When rhombohedral metallic silver (R-3m) is calculated with rev-vdW-DF2, the DOS near EF (about ±0.2 eV) is 0.276 states/eV per atom, the average vF is 13.44 10⁵ m/s and the energy relative to the body-centred cubic (bcc) structure is -27.10 meV atom⁻¹.
When cubic PtMg₂ (Fm-3m) is calculated with MACE-MPA-0 (machine-learned potential), the heat of formation is -0.63 eV/atom. In experiments on PtMg2 (I4/mcm), the formation enthalpy is -195.6 kJ/mol (powder, 298 K, solution calorimetry in tin).